DFT results

Fe6PtNi5 (P4/mmm), +0.8% uniaxial strain along [110]; PBE; volume 11.9 Å³ per atom
Ge₇C (No. 8); PBEsol; volume 19.7 Å³ per atom
zinc-blende tantalum(III) nitride; PBEsol; volume 13.1 Å³ per atom; vs experiment: TaN (P6/mmm): volume = 11.31 Å³/atom (diffraction)
PbSiGe₆ (No. 38), +1.6% strain applied along the [010] axis; PET-OMat-S (machine-learned potential); volume 25.9 Å³ per atom
Y₂VPO₈ (No. 119), biaxial ε_∥ = -2%, (001) plane; r2SCAN; volume 12.3 Å³ per atom
ordered Mg₀.₂₅Cd₀.₇₅O (No. 156); MACE-MPA-0 (machine-learned potential); volume 15.8 Å³ per atom
TiTaGe2Si2 (C2); PBEsol; volume 14.9 Å³ per atom
MnNiSb₆ (No. 12); PET-OMat-S (machine-learned potential); volume 24.7 Å³ per atom
bcc elemental antimony; PET-OMAD-S (machine-learned potential); volume 25.9 Å³ per atom; vs experiment: Sb (R-3m): volume = 30.21 Å³/atom (299 K, diffraction)
Ge₂As₂Te₅ (No. 164), biaxial ε_∥ = -2%, (0001) plane; rev-vdW-DF2; volume 27.1 Å³ per atom
ordered In₀.₅GaAl₀.₅O₃ (No. 146), -1.5% strain applied along the [11̄00] axis; MACE-MPA-0 (machine-learned potential); volume 10.3 Å³ per atom
ordered ZnSn₀.₅Ge₀.₅O₃ (No. 146), +1% strain applied along the [0001] axis; SevenNet-0 (machine-learned potential); volume 11.2 Å³ per atom
palladium monosilicide (PdSi) (No. 216), P = 12 GPa; PET-OMat-S (machine-learned potential); volume 18.3 Å³ per atom; vs experiment: PdSi (Pnma) at ambient pressure: volume = 14.51 Å³/atom (diffraction)
2H-copper(I) gallium oxide (No. 194); SevenNet-0 (machine-learned potential); volume 11.3 Å³ per atom; vs experiment: CuGaO2 (R-3m): volume = 11.32 Å³/atom (diffraction)
ordered Zn₀.₂₅Cd₀.₇₅S (No. 8), P1-ordered, unlike-pair fraction 46%; r2SCAN; volume 23.9 Å³ per atom
PdCo3 (Cmmm); PBE; volume 12.2 Å³ per atom